DFT results

According to PET-OMAD-S (machine-learned potential), rhombohedral PbSnSTe (space group R3m, rhombohedral) has a cell volume per atom of 28.3 A^3/atom.
At the EAM (force field) level, monoclinic CoPd2Pt intermetallic (space group P2/m, monoclinic) shows a cell volume per atom of 13.8 A^3/atom.
At the PBE+D3(BJ) level, monoclinic aluminum chloride (space group C2/m, monoclinic) (-1.2% biaxial strain parallel to (001)) shows a cell volume per atom of 22.0 A^3/atom. When unstrained AlCl3 (C2/m) is measured, the volume is 22.09 Å³/atom (diffraction).
According to HSE06@PBE, a sheet of Bi2Te3 has a valence band maximum below the vacuum level of 5.69 eV.
At the r2SCAN+rVV10 level, rhombohedral PbSi4C3Ge2 (space group R3m, rhombohedral) (at 2 gigapascals) shows a cell volume per atom of 14.8 A^3/atom.
According to PET-OMat-S (machine-learned potential), monoclinic FeReS4 (iron rhenium sulfide) (space group P2/m, monoclinic) has a ΔEf of -0.36 eV per atom.
At the DFT (PBE) level, monoclinic RhCu2Al6 intermetallic (space group C2/m, monoclinic) (+2% uniaxial strain parallel to [100]) (remark: doubtful) shows a density of states N(E) averaged over approximately EF ± 0.2 eV of 0.269 states/eV per atom.
According to DFT (PBE), trigonal YScAlN3 (yttrium scandium aluminum nitride) (space group P3m1, trigonal) has a softest optical mode frequency at q = 0 (negative if unstable) of 140.1 cm-1 and a mean electronic dielectric constant ε∞ of 9.266.
At the HSE06@PBE level, Ge5SiN8 (space group Pm) (-0.5% uniaxial strain along [010]) shows a calculated Eg (direct) of 4.021 eV.
According to DFT (PBEsol), orthorhombic WMoO6 (tungsten molybdenum oxide) (space group Amm2, orthorhombic) (remark: doubtful) has a mean nearest-neighbor separation of 1.796 Å, a shortest bond length from W to its first coordination sphere of 1.793 Å and a maximum first-shell bond length around tungsten of 2.101 Å.
According to PET-MAD-S 1.6 (machine-learned potential), monoclinic WTi3Si4 (tungsten titanium silicide) (space group Pm, monoclinic) has a cell volume per atom of 14.4 A^3/atom.
At the DFT (PBE) level, L10 iron platinum (space group P4/mmm, tetragonal) shows a density of states N(E) averaged over approximately EF ± 0.2 eV of 0.668 states/eV per atom, an average vF of 5.046 10⁵ m/s, a spin polarization ratio near the Fermi energy of -41.39 %, a maximum spin magnetic moment on a single atom of 2.928 μB, an unscreened plasma energy averaged over polarisation directions of 6.513 eV and a basal-plane Drude plasma energy ħω_p of 6.758 eV. When FePt (P4/mmm) is measured, the ordered moment is 2.8 μB (for Fe, by neutron diffraction, on a bulk sample).